First-principles data

According to HSE06, LiH₃As₂O₇ (C2/m, No. 12) has a theoretical energy band gap of 5.73 eV. At the HSE06 level, K2MgF4 (I4/mmm) shows a theoretical energy band gap of 8.83 eV. At the r2SCAN+rVV10 level, RbB₂F₇ (P1, No. 1) shows a theoretical energy band gap of 8.78 eV. At the HSE06 level, Na₃BN₂ (Immm, No. 71) shows a theoretical energy band gap of 2.27 eV. At the r2SCAN level, LiFe2Si (Pmmn) shows a theoretical energy band gap of 0.00 eV. At the rev-vdW-DF2 level, SnTl₂P₂S₆ (P3̄, No. 147) shows a theoretical energy band gap of 0.57 eV. At the r2SCAN level, MoSnO₄ (Cc, No. 9) shows a theoretical energy band gap of 1.14 eV. According to HSE06, stannite CdCu₂GeSe₄ (I4̄2m, No. 121) has a theoretical energy band gap of 0.93 eV. Experimentally, it has a band gap of 1.29 eV (stannite, 300 K, indirect). At the DD-r2SCANH level, MgNaK₃Cl₆ (R3̄c, No. 167) shows a theoretical energy band gap of 8.78 eV. According to HSE06, MgSr₂As₂ (Cmc2₁, No. 36) has a theoretical energy band gap of 1.84 eV. According to HSE06, NbBiBa₂O₆ (Fm3̄m, No. 225) has a theoretical energy band gap of 3.24 eV. Experimentally, NbBiBa2O6 (double perovskite, R-3) has a band gap of 2.8 eV (film, 300 K, UV-vis-NIR absorption). At the DD-r2SCANH with spin-orbit coupling level, ZnCsP (P4/nmm, No. 129) shows a theoretical energy band gap of 0.93 eV.